Simulation summary

With r2SCAN meta-GGA, we obtain for Rh2P (space group Fm-3m) an average volume per atom of 14.1 Å³/atom. When Rh2P (Fm-3m) is measured, the volume is 13.90 Å³/atom (diffraction). With PET-MAD-S 1.6 (machine-learned potential), we obtain for tetragonal GeHfN8Si4 (space group I-4, tetragonal) (+1.5% [001] uniaxial strain) an average volume per atom of 10.7 Å³/atom.